[MACE-MPA-0 (machine-learned potential)] NaICl2 (C2/c), +2% biaxial strain in the (001) plane: volume per atom = 34.2 Å^3/atom
[PET-MAD-S 1.6 (machine-learned potential)] monoclinic Ag1 F5 Fr1 (#12), +2% biaxial strain in the (010) plane: volume per atom = 19.0 Å^3/atom
[PET-OMat-S (machine-learned potential)] BaZnGe (P-6m2): volume per atom = 28.3 Å^3/atom [measured: BaZnGe (P63/mmc): volume = 27.68 Å³/atom (diffraction)]
[HSEsol] tetragonal C1 N3 Nb2 V2 (#99): volume per atom = 9.5 Å^3/atom